Q: What does rSCAN give for Sr3V2O8 in R-3m (+0.75% uniaxial strain along [1-100])?
A: The computed lowest direct bandgap is 4.170 eV.
Measurements on unstrained Sr3V2O8 (R-3m) find an optical gap of 3.75 eV (powder, diffuse reflectance edge).

Task: estimate the DFT-LDA result for Hf₄NbWN₆ in Amm2 (remark: doubtful: it includes the strain energy of another functional's geometry).
Answer: enthalpy of formation -1.78 eV/atom

Q: What does r2SCAN meta-GGA give for Cs₂AlGaC₄O₁₂ in P1̄ (uniaxial [100] strain of -1%)?
A: The onset energy of strong light absorption (abs. coeff. 10/μm) is 5.891 eV, the reflectance at 589 nm is 6.423 %, the n at 589 nm is 1.679, the k at 589 nm is 0.000, the n at 193 nm is 2.002 and the k at 193 nm is 0.279.

Q: What does PET-OMat-S (machine-learned potential) give for CaCu4In in F-43m (+3% biaxial strain in the (110) plane)?
A: The E_strain is 11.94 meV atom⁻¹ and the direction-averaged in-plane stress σ_ip (positive for tension) is 3.788 GPa.

Q: What does r2SCAN meta-GGA give for LaFCl₂ in R3m?
A: The computed lowest direct bandgap is 4.956 eV.

Q: What does DFT-LDA give for SiGeS4 in I-4 (-3% biaxial strain in the (100) plane)?
A: The computed lowest direct bandgap is 2.590 eV.

Q: What does BEEF-vdW give for Hf2VGe2 in P4/mbm?
A: The density of electronic states g(E) within roughly 0.2 eV on either side of the Fermi level is 0.555 states/eV per atom.

Q: What does HSE06+D3(BJ) give for C₆H₁₁NO₅ in P1 ([010] axis strained by +1.5%, remaining dimensions unchanged)?
A: The computed bandgap is 6.65 eV.